Simulation summary

With r2SCAN+rVV10 with independent particles and HSE06's gap, we obtain for SnS (Cmc2₁, No. 36) an electronic permittivity by independent particles of 24.39, a spread of the onset of absorption between polarisations of 0.00 eV, a limiting solar efficiency of a film 30 nm thick of 8.8 % and an absorption coefficient at 589 nm of 41.73 per μm. In the lab, SnS (Pnma) shows an electronic permittivity of 19 (single crystal, along b, 300 K, oscillator fit to polarised far-infrared reflectivity).
Calculations on Ca₂Hg₃Zn₂F₁₀ (P1̄, No. 2) with r2SCAN with independent particles and HSE06's gap yield an electronic permittivity by independent particles of 3.54, a spread of the onset of absorption between polarisations of 1.30 eV, a limiting solar efficiency of a film 500 nm thick of 1.8 % and an absorption coefficient at 589 nm of 0.00 per μm.
Calculations on CsAuS (Cmcm, No. 63) with r2SCAN+rVV10 with independent particles and HSE06's gap yield an electronic permittivity by independent particles of 4.58, a Abbe number of 13.9, a limiting solar efficiency of a film 500 nm thick of 3.7 % and an absorption coefficient at 589 nm of 0.00 per μm.
Calculations on rhombohedral NaAsF₆ (R3̄, No. 148) (gap: own, wavelength: 589, thickness: 500) with r2SCAN with independent particles and r2SCAN's gap yield an electronic permittivity by independent particles of 1.96.
With r2SCAN with independent particles and HSE06's gap, we obtain for schiavinatoite (NbBO₄) an electronic permittivity by independent particles of 4.99, a Abbe number of 27.1, a spread of the onset of absorption between polarisations of 0.20 eV, a limiting solar efficiency of a film 500 nm thick of 0.0 % and an absorption coefficient at 589 nm of 0.00 per μm.
With an independent-particle absorption spectrum (r2SCAN, shifted to HSE06's gap), we obtain for CaMg₂Sb₂ (P3̄m1, No. 164) an electronic permittivity by independent particles of 9.16, a spread of the onset of absorption between polarisations of 0.04 eV and a theoretical height of the onset of absorption above the band gap of 1.12 eV.
With r2SCAN+rVV10 with independent particles and HSE06's gap, we obtain for NaNbO2 (P63/mmc) an electronic permittivity by independent particles of 7.09, a spread of the onset of absorption between polarisations of 0.31 eV, a limiting solar efficiency of a film 500 nm thick of 9.5 % and an absorption coefficient at 589 nm of 0.00 per μm.
Calculations on Rb2K2BeP2 (R-3m) with an independent-particle absorption spectrum (r2SCAN+rVV10, shifted to HSE06's gap) yield an electronic permittivity by independent particles of 4.52, a spread of the onset of absorption between polarisations of 0.00 eV and a theoretical height of the onset of absorption above the band gap of 0.78 eV.
Calculations on K2AuSb (Cmcm) with r2SCAN+rVV10 with independent particles and r2SCAN+rVV10's gap yield an electronic permittivity by independent particles of 8.23 and a spread of the onset of absorption between polarisations of 0.61 eV.
With r2SCAN+rVV10 with independent particles and HSE06's gap, we obtain for Cd3W4Se8Br6 (P312) an electronic permittivity by independent particles of 7.64, a spread of the onset of absorption between polarisations of 0.66 eV, a limiting solar efficiency of a film 500 nm thick of 24.8 % and an absorption coefficient at 589 nm of 8.14 per μm.
Calculations on Ba₂Zn₃As₂O₂ (I4/mmm, No. 139) with r2SCAN with independent particles and r2SCAN's gap yield an electronic permittivity by independent particles of 9.05 and a spread of the onset of absorption between polarisations of 0.51 eV.
With r2SCAN with independent particles and vdW-DF-cx's gap, we obtain for BaHgS2 (Cmc21) an electronic permittivity by independent particles of 7.56 and a spread of the onset of absorption between polarisations of 0.53 eV.
With r2SCAN with independent particles and r2SCAN's gap, we obtain for SrNbO₂N (Ima2, No. 46) an electronic permittivity by independent particles of 6.24 and a spread of the onset of absorption between polarisations of 0.27 eV.
With r2SCAN with independent particles and HSE06's gap, we obtain for AgNbMoO₆ (Cm, No. 8) an electronic permittivity by independent particles of 5.32, a spread of the onset of absorption between polarisations of 0.63 eV, a limiting solar efficiency of a film 500 nm thick of 12.0 % and an absorption coefficient at 589 nm of 0.00 per μm.
With r2SCAN+rVV10 with independent particles and HSE06's gap, we obtain for TeI₂ (C2/m, No. 12) an electronic permittivity by independent particles of 9.55, a spread of the onset of absorption between polarisations of 0.55 eV, a limiting solar efficiency of a film 500 nm thick of 18.1 % and an absorption coefficient at 589 nm of 1.58 per μm.
With r2SCAN with independent particles and G0W0's gap, we obtain for ordered GeTe₀.₅Se₀.₅ (R3m, No. 160) (gap: G0W0, wavelength: 1064, thickness: 500) an electronic permittivity by independent particles of 17.91.
Calculations on BaZnAsH (P3m1, No. 156) with r2SCAN with independent particles and r2SCAN's gap yield an electronic permittivity by independent particles of 9.59 and a spread of the onset of absorption between polarisations of 0.19 eV.
With r2SCAN with independent particles and HSE06's gap, we obtain for Zn(HCO₂)(OH) (Cc, No. 9) (gap: HSE06, wavelength: 589, thickness: 500) an electronic permittivity by independent particles of 2.60.
With r2SCAN with independent particles and HSE06's gap, we obtain for CaIn₂P₂ (P6₃/mmc, No. 194) (gap: HSE06, wavelength: 589, thickness: 500) an electronic permittivity by independent particles of 10.04.
Calculations on SrP (P-62m) with r2SCAN+rVV10 with independent particles and r2SCAN+rVV10's gap yield an electronic permittivity by independent particles of 7.41 and a spread of the onset of absorption between polarisations of 0.19 eV.
With r2SCAN with independent particles and HSE06's gap, we obtain for LaAgSe₂ (P2₁/c, No. 14) (gap: HSE06, wavelength: 589, thickness: 500) an electronic permittivity by independent particles of 8.09.
With r2SCAN+rVV10 with independent particles and HSE06's gap, we obtain for P₄S₅ (P2₁/m, No. 11) an electronic permittivity by independent particles of 6.18, a Abbe number of 12.0, a spread of the onset of absorption between polarisations of 0.04 eV, a limiting solar efficiency of a film 500 nm thick of 2.8 % and an absorption coefficient at 589 nm of 0.00 per μm.
With r2SCAN with independent particles and HSE06's gap, we obtain for K₂Na₃LiSb₂ (P4̄m2, No. 115) (gap: HSE06, wavelength: 589, thickness: 500) an electronic permittivity by independent particles of 7.26.
Calculations on SnMoO4 (P213) with r2SCAN with independent particles and HSE06's gap yield an electronic permittivity by independent particles of 4.67, a Abbe number of 17.8, a spread of the onset of absorption between polarisations of 0.00 eV and an absorption coefficient at 589 nm of 0.00 per μm.
Calculations on Hg₂Sb₄O₅Br₄ (C2/c, No. 15) with r2SCAN with independent particles and HSE06's gap yield an electronic permittivity by independent particles of 4.71, a Abbe number of 10.3, a spread of the onset of absorption between polarisations of 0.13 eV, a limiting solar efficiency of a film 500 nm thick of 2.6 % and an absorption coefficient at 589 nm of 0.00 per μm.
Calculations on Cd₂P₂Se₆ (R3̄, No. 148) with r2SCAN+rVV10 with independent particles and r2SCAN+rVV10's gap yield an electronic permittivity by independent particles of 7.92 and a spread of the onset of absorption between polarisations of 0.37 eV.
With an independent-particle absorption spectrum (r2SCAN, shifted to HSE06's gap), we obtain for GaSi₂As (R3m, No. 160) an electronic permittivity by independent particles of 10.90, a long-wave birefringence by independent particles of 0.116, a long-wave refractive index by independent particles of 3.30, a spread of the onset of absorption between polarisations of 0.74 eV and a theoretical height of the onset of absorption above the band gap of 0.71 eV.
With r2SCAN+rVV10 with independent particles and r2SCAN+rVV10's gap, we obtain for NaSnAs (P6₃mc, No. 186) an electronic permittivity by independent particles of 10.99 and a spread of the onset of absorption between polarisations of 0.23 eV.
With r2SCAN+D4 with independent particles and r2SCAN+D4's gap, we obtain for ZnCl2 (Pna21) an electronic permittivity by independent particles of 3.19, a Abbe number of 33.1 and a spread of the onset of absorption between polarisations of 0.06 eV.
With r2SCAN with independent particles and HSE06's gap, we obtain for LiNbMoO₆ (Pc, No. 7) an electronic permittivity by independent particles of 5.14, a Abbe number of 18.5, a spread of the onset of absorption between polarisations of 0.11 eV and an absorption coefficient at 589 nm of 0.00 per μm.
Calculations on delafossite CuGaO₂ (gap: HSE06, wavelength: 589, thickness: 500) with r2SCAN with independent particles and HSE06's gap yield an electronic permittivity by independent particles of 4.55.
With r2SCAN with independent particles and r2SCAN's gap, we obtain for K₂TiH₆ (Fm3̄m, No. 225) an electronic permittivity by independent particles of 3.13 and a spread of the onset of absorption between polarisations of 0.00 eV.